Calculated properties

According to PBE0, a Si–Zn defect pair (Si(Al)–Zn(Al)) in corundum (Al₂O₃) (remark: some electrons of Si_Al–Zn_Al(-4) may be the host's own; Si_Al–Zn_Al(-4) may not be converged) has a (-2/-4) charge transition level above the VBM of 8.47 eV.
According to r²SCAN+rVV10 with HSE06 band edges, the I self-interstitial (Iᵢ) in HfI₄ [C2/c] has a FWHM at 300 K of the luminescence from electron capture by a centre of charge 0 of 0.36 eV.
At the r2SCAN level, Sr₃(BO₃)₂ [R3̄c] shows a V/N of 13 A^3/atom. In experiments on it, the volume is 13.48 Å³/atom (diffraction).
At the DD-RSH-CAM level, Be at the B position (Be(B)) in Ga₇BN₈ [Cm] shows a (0/-1) charge transition level above the VBM of 0.15 eV and a (0/-1) charge transition level below the CBM of 3.70 eV.
At the HSE06 level, In migration by the interstitial mechanism in BN [P63/mmc] (hexagonal, charge +1) shows a migration energy barrier E_m parallel to the (0 0 1) plane of 0.15 eV.
According to HSE06, F on S's site in Ag2Al2SeS3 [C2] (site 4c at 0.25 0.27 0.7) has a (+1/-1) charge transition level above the VBM of 2.22 eV and a (+1/-1) charge transition level below the CBM of 0.69 eV.
According to DD-RSH-CAM, Sm at the Na position (Sm(Na)) in Na₂CuH₃ [Cmce] (Wyck. 8f, x/a = 0, y/b = 0.05, z/c = 0.15) (remark: 4f levels left out) has a (-1/-2) charge transition level above the VBM of 4.40 eV and a (-1/-2) charge transition level below the CBM of 0.40 eV.
At the r2SCAN level, one copper and one zinc atom with their lattice sites swapped in wurtzite-stannite Cu₂ZnSiS₄ (charge: 0) shows a close anti-site pair energy of 0.22 eV.
According to r2SCAN, a (101)-oriented surface of Th₂Ag [I4/mcm] (Th termination above Ag) has a surface relaxation Δz of the outer Th atoms (relative to the slab center, outward positive) of -0.21 Å.
At the r2SCAN level, a (112)-oriented surface of Ruddlesden–Popper Ba₃Zr₂O₇ (Ba (out of BaO) termination above O (out of BaO) and 2 O, from the bulk band edges) shows an E_vac − E_VBM of 4.3 eV.
At the HSE06 level, a C–O defect pair (C(Si)–Oᵢ) in beta-Si₃N₄ (remark: some electrons of C_Si–O_i(-6) may be the host's own; C_Si–O_i(-6) may not be converged; C_Si–O_i can rearrange into a lower defect; C_Si(-4) can rearrange into a lower defect; some electrons of C_Si(-4) may be the host's own; C_Si(-4) may not be converged; the host may rearrange around O_i(-2)) shows a pairing energy ((C(Si)–Oᵢ) (q = -6) formed from C(Si) (q = -4) + Oᵢ (q = -2), positive if bound) of -1.64 eV.
At the r²SCAN with HSE06 band edges level, C at the O position (C(O)) in CoNbO₄ [C2/m] (4i site at (0.26, 0, 0.64), in equilibrium with the host's decomposition products) (remark: further charges may be stable) shows an E_f(q = 0, E_F = E_VBM) of 7.12 eV.